First-principles data

Compound	Symmetry	System	Method	Remark	Result	experiment
Sn4CO	P2/m	-	HSEsol	-	electronic density of states near the Fermi level (within about 0.2 eV) 0.246 states/eV per atom	-
Co3WTi4	P4/mmm	-	PBEsol+SOC	-	electronic density of states near the Fermi level (within about 0.2 eV) 0.975 states/eV per atom	-
AgBaF6	R-3m	-	DFT-LDA	-	electronic density of states near the Fermi level (within about 0.2 eV) 0.642 states/eV per atom	-
CdPtV6	Pm-3	-	r2SCAN+D3(BJ)	doubtful: the average over energy may be far from the value at the Fermi level itself, and can even change the other way	electronic density of states near the Fermi level (within about 0.2 eV) 1.240 states/eV per atom	-
In2Sc2S	R-3m	-1.5% axial strain in the [11-20] direction	optPBE-vdW	-	electronic density of states near the Fermi level (within about 0.2 eV) 0.685 states/eV per atom; E(ε) − E(0) 1.306 meV atom⁻¹; uniaxial stress (tension positive) -1.106 GPa	-
vanadium disulfide (VS2)	R3m	-	SCAN+rVV10	-	electronic density of states near the Fermi level (within about 0.2 eV) 0.228 states/eV per atom; avg. Fermi velocity vF 1.411 10⁵ m/s; degree of spin polarisation around EF -73.79 %; maximum site-projected spin moment 0.998 μB	-
PdBaO3	Pm-3m	-	OFR2	-	electronic density of states near the Fermi level (within about 0.2 eV) 1.094 states/eV per atom; relative total energy (P63mc phase taken as zero) 148.3 meV atom⁻¹	-
Cd4S3Se	I4/mmm	-	GGA-PBEsol	-	electronic density of states near the Fermi level (within about 0.2 eV) 0.198 states/eV per atom	-
GaZnSr	P63/mmc	-	vdW-DF3-opt1	-	electronic density of states near the Fermi level (within about 0.2 eV) 0.684 states/eV per atom	-
Au2SrAs2	I4/mmm	-	HSE06 hybrid DFT	-	electronic density of states near the Fermi level (within about 0.2 eV) 0.288 states/eV per atom	-
In3P2	R-3m	in the unit cell of In3As2	r2SCAN+D3(BJ)	-	electronic density of states near the Fermi level (within about 0.2 eV) 0.250 states/eV per atom	-
Pd2LaAs2	I4/mmm	-	SCAN	-	electronic density of states near the Fermi level (within about 0.2 eV) 0.312 states/eV per atom	-
NiCoTe2O2	P4mm	+2.4% biaxial strain in (001), no Poisson relaxation	LDA+U	-	electronic density of states near the Fermi level (within about 0.2 eV) 0.693 states/eV per atom; degree of spin polarisation around EF -19.64 %; maximum site-projected spin moment 2.311 μB	-
delta′-NbN	P63/mmc	+0.8% uniaxial strain along [0001]	HSE12	-	electronic density of states near the Fermi level (within about 0.2 eV) 0.109 states/eV per atom; E(ε) − E(0) 1.455 meV atom⁻¹; uniaxial stress (tension positive) 5.471 GPa	-
PdSnSb2	Cmmm	-	r2SCAN meta-GGA	-	electronic density of states near the Fermi level (within about 0.2 eV) 0.536 states/eV per atom; avg. Fermi velocity vF 7.513 10⁵ m/s	-
Sn2V2Y	I4/mmm	in the unit cell of YV2Ge2	DFT-LDA	-	electronic density of states near the Fermi level (within about 0.2 eV) 0.437 states/eV per atom	-
SbAlPAs	R3m	-	GGA-PBEsol	-	electronic density of states near the Fermi level (within about 0.2 eV) 0.326 states/eV per atom	-
Ca4La4IrRu	I4/mmm	+1% biaxial strain in the (001) plane, other dimensions held	GGA-PBEsol	-	electronic density of states near the Fermi level (within about 0.2 eV) 0.874 states/eV per atom; E(ε) − E(0) 2.016 meV atom⁻¹; average in-plane stress (σxx + σyy)/2 (tensile > 0) 0.992 GPa	-
Si4C3Ge	Pmm2	at a pressure of 12 GPa	LAK	-	electronic density of states near the Fermi level (within about 0.2 eV) 0.087 states/eV per atom	-
B2 iron monosilicide	-	at a pressure of 9 GPa	r2SCAN meta-GGA	-	electronic density of states near the Fermi level (within about 0.2 eV) 0.325 states/eV per atom; avg. Fermi velocity vF 1.677 10⁵ m/s; Hill shear modulus 154.2 GPa; VRH Young's modulus 397.3 GPa; elastic stiffness c11 555.4 GPa; elastic stiffness c12 190.2 GPa	FeSi (P213) at ambient pressure: shear modulus = 116.5 GPa (ultrasonic interferometry with synchrotron X-rays), Young's modulus = 310 GPa
Hf2GaSb3	P-4m2	at 1.5 GPa	r2SCAN meta-GGA	-	electronic density of states near the Fermi level (within about 0.2 eV) 0.336 states/eV per atom	-
RuZr3	Immm	-	r2SCAN meta-GGA	-	electronic density of states near the Fermi level (within about 0.2 eV) 0.923 states/eV per atom; avg. Fermi velocity vF 3.393 10⁵ m/s	-
Cu2STe	R3m	-	r2SCAN+SOC	-	electronic density of states near the Fermi level (within about 0.2 eV) 0.708 states/eV per atom	-
Ru5TiSi4	P4/mmm	-	HSE06 hybrid DFT	-	electronic density of states near the Fermi level (within about 0.2 eV) 0.087 states/eV per atom	-
VWS2Te2	P3m1	-	BEEF-vdW	-	electronic density of states near the Fermi level (within about 0.2 eV) 0.301 states/eV per atom; degree of spin polarisation around EF -67.56 %; maximum site-projected spin moment 0.799 μB	-
Co2N	Pnnm	+2.4% biaxial strain in the (001) plane	r2SCAN+rVV10	-	electronic density of states near the Fermi level (within about 0.2 eV) 0.806 states/eV per atom; E(ε) − E(0) 12.76 meV atom⁻¹; average in-plane stress (σxx + σyy)/2 (tensile > 0) 9.406 GPa	-
Ni7Mn	Fm-3m	-2.25% biaxial strain in (001), no Poisson relaxation	r2SCAN meta-GGA	-	electronic density of states near the Fermi level (within about 0.2 eV) 0.865 states/eV per atom; degree of spin polarisation around EF -67.74 %; maximum site-projected spin moment 3.479 μB; E(ε) − E(0) 15.88 meV atom⁻¹; average in-plane stress (σxx + σyy)/2 (tensile > 0) -11.32 GPa	-
RuRh4Al5	P4/mmm	on the lattice of RuCo4Al5	SOGGA	-	electronic density of states near the Fermi level (within about 0.2 eV) 0.203 states/eV per atom	-
HfSe	P63/mmc	-	r2SCAN meta-GGA	-	electronic density of states near the Fermi level (within about 0.2 eV) 0.266 states/eV per atom; avg. Fermi velocity vF 5.301 10⁵ m/s; free-carrier plasma energy averaged over all directions 3.574 eV; Drude plasma frequency for light polarized in the basal plane 3.497 eV; ħω_p,c 3.724 eV; direction-averaged resistivity scaling figure of merit (ρ0λ) 25.11 10⁻¹⁶ Ω m²	-
InCuPtSc	F-43m	in the unit cell of ScPtPdIn	SCAN	-	electronic density of states near the Fermi level (within about 0.2 eV) 0.467 states/eV per atom; avg. Fermi velocity vF 6.057 10⁵ m/s	-
Mo3Nb5	P4/mmm	at a pressure of 1.5 GPa	mBEEF	-	electronic density of states near the Fermi level (within about 0.2 eV) 0.701 states/eV per atom	-
Zn2CdMg	I4/mmm	in the unit cell of MgAuZn2	GGA-PBEsol	-	electronic density of states near the Fermi level (within about 0.2 eV) 0.291 states/eV per atom; avg. Fermi velocity vF 11.58 10⁵ m/s; free-carrier plasma energy averaged over all directions 9.334 eV; direction-averaged resistivity scaling figure of merit (ρ0λ) 7.725 10⁻¹⁶ Ω m²; Drude plasma frequency for light polarized in the basal plane 9.243 eV; ħω_p,c 9.423 eV	-